DFT results

Compound & Space group & Method & Remark & Result & experiment \\
\hline
SrMn2H6 & P6/mmm & r2SCAN meta-GGA & - & density ρ 3.683 g/cc; average nearest-neighbour interatomic distance 1.864 Å; a-axis length 4.713 Å; lattice parameter c 4.771 Å; ⟨d⟩ from the H site to its 2 NNs 1.763 Å & - \\
trigonal ZnSc$_2$GeO$_6$ & P$\bar{3}$m1 & r²SCAN+D3(BJ) & - & density ρ 4.589 g/cc; average nearest-neighbour interatomic distance 1.972 Å; a-axis length 3.218 Å; lattice parameter c 13.07 Å; ⟨d⟩ from the Sc site to its 4 NNs 1.937 Å & - \\
triclinic NSe$_2$O & P$\bar{1}$ & r²SCAN+D3(BJ) & - & density ρ 4.015 g/cc; average nearest-neighbour interatomic distance 1.711 Å; a-axis length 4.164 Å; b-axis length 7.879 Å; average distance from the Se site to its first coordination shell 1.730 Å & - \\
tetragonal SrMo$_2$SiGeC & P4mm & r2SCAN meta-GGA & - & density ρ 6.432 g/cc; average nearest-neighbour interatomic distance 2.373 Å; average distance between Si and its 5 nearest neighbours 2.575 Å; average distance between Ge and its 5 nearest neighbours 2.656 Å & - \\
PtZn2Ga & P63/mmc & r2SCAN meta-GGA & - & density ρ 10.52 g/cc; average nearest-neighbour interatomic distance 2.530 Å; a-axis length 4.242 Å; lattice parameter c 8.015 Å; ⟨d⟩ from the Ga site to its 3 NNs 2.449 Å & - \\
trigonal Nb$_2$Os & P$\bar{3}$m1 & r2SCAN meta-GGA & - & density ρ 12.63 g/cc; average nearest-neighbour interatomic distance 2.764 Å; a-axis length 4.537 Å; lattice parameter c 5.548 Å; ⟨d⟩ from the Os site to its 8 NNs 2.776 Å & - \\
tetragonal Cs$_2$TeI$_4$Cl$_2$ & I4/mmm & r2SCAN meta-GGA & - & density ρ 4.195 g/cc; average nearest-neighbour interatomic distance 3.068 Å; a-axis length 8.273 Å; lattice parameter c 11.24 Å; mean I NN distance 2.957 Å; mean Cl NN distance 2.556 Å & - \\
rhombohedral CaMgBiCl & R$\bar{3}$m & HSE06+D3 & - & density ρ 4.607 g/cc; average nearest-neighbour interatomic distance 2.880 Å; a-axis length 4.681 Å; lattice parameter c 35.19 Å; ⟨d⟩ from the Cl site to its 3 NNs 2.875 Å & - \\
monoclinic Ca$_4$TaNbAs$_6$ & C2 & r2SCAN meta-GGA & - & density ρ 4.345 g/cc; average nearest-neighbour interatomic distance 2.626 Å; a-axis length 12.49 Å; b-axis length 8.306 Å; lattice parameter c 7.212 Å; β (conventional cell) 115.5 ° & - \\
orthorhombic gold(III) oxide & Fdd2 & r2SCAN meta-GGA & - & density ρ 11.08 g/cc; average nearest-neighbour interatomic distance 1.978 Å; a-axis length 10.54 Å; b-axis length 12.87 Å; lattice parameter c 3.910 Å; ⟨d⟩ from the Au site to its 4 NNs 2.018 Å & density 10.61 g/cm³, a = 10.52, b = 12.827, c = 3.838 Å (diffraction, on the paper's own axes) \\
VFe2Ni & R-3m & r2SCAN meta-GGA & doubtful & density ρ 7.680 g/cc; average nearest-neighbour interatomic distance 2.518 Å; a-axis length 2.544 Å; lattice parameter c 25.61 Å; ⟨d⟩ from the V site to its 12 NNs 2.609 Å & - \\
orthorhombic HgSnAsSb & I2$_1$2$_1$2$_1$ & r2SCAN meta-GGA & - & density ρ 6.761 g/cc; average nearest-neighbour interatomic distance 2.706 Å; a-axis length 6.338 Å; b-axis length 6.368 Å; lattice parameter c 12.56 Å; ⟨d⟩ from the Hg site to its 4 NNs 2.742 Å & - \\